Simulation summary

crystal, symmetry, case, functional, remark, result, measured
SnGeO4, Cmmm, "(010) surface, 13.3 Å film", PBEsol, -, ionization energy 7.49 eV, -
HfSi₂, -, "(110)-oriented slab, about 11 Å thick, with Zr for the outermost Hf", PBE, -, electron work function 3.09 eV, -
ordered Mg₀.₅Zn₀.₅O, No. 65, -, PBE+D3, -, average volume per atom 12.6 Å³ per atom, -
Si₃N₄, -, "(0001)-oriented slab, about 7 Å thick, with Sb for the outermost N", HSE06@PBE, -, calculated band gap E_g 2.31 eV, -
BiSb₃Te₆, -, ultrathin sheet, HSE06@PBE, -, CBM depth below vacuum 4.05 eV, -
InSb-I(110) surface, -, 11.5 Å film, PET-OMat-S (machine-learned potential), -, surface energy σ 0.35 J/m², -
Mg5In, P-62m, "(10-10) surface, 9.6 Å film", r2SCAN, doubtful: it includes the strain energy of another functional's geometry, surface energy σ 0.79 J/m², -
TiMo₂(010) surface, No. 69, 11.4 Å film, r2SCAN+rVV10, doubtful: it includes the strain energy of another functional's geometry, surface energy σ 2.84 J/m², -
SiGeN₂O, No. 4, "F replacing O (F_O), 16.7% F", PBEsol, -, cell length a 5.500 Å; unit-cell parameter b 4.986 Å; lattice constant c 5.460 Å; average distance from the dopant site to its 2 nearest neighbors 2.042 Å; relative change in volume per atom 2.577 %, -
ordered Hg₀.₅Zn₀.₅S₀.₅Se₀.₅(112̄0) surface, No. 160, 8.3 Å film, PBE, -, mean nearest-neighbour (NN) spacing 2.398 Å; z_max − z_min of the slab's atomic positions 6.750 Å; shortest nearest-neighbor distance 2.287 Å, -
HfTi₂N₃(101̄0) surface, No. 164, 10.6 Å film, AM05, -, electron work function 3.63 eV, -
Cu2TlInSe4, I-4, "Zn substituting for Cu (site 2 of 2), 1 in 8", PBE, -, cell length a 5.959 Å; lattice constant c 11.94 Å; average distance from the dopant site to its 4 nearest neighbors 2.506 Å; relative change in volume per atom 1.452 %, -
CdSnO₃, No. 12, -, LAK, doubtful: it includes the strain energy of another functional's geometry, E_f -1.68 eV atom⁻¹, -
Ta₂O₅, No. 65, -, PBE, -, average volume per atom 14.1 Å³ per atom, Ta2O5 (Pmmm): volume = 12.73 Å³/atom (diffraction)
TaSn2S3Se3, -, "neutral Sn vacancy (next to 2 S and 4 Se) in a sheet, 27-atom cell", r2SCAN, doubtful, electron work function 6.28 eV, -
ordered In₀.₅Ga₀.₅S₀.₅Se₀.₅, No. 8, -, HSE06@PBE, -, calculated E_g^dir 1.550 eV, -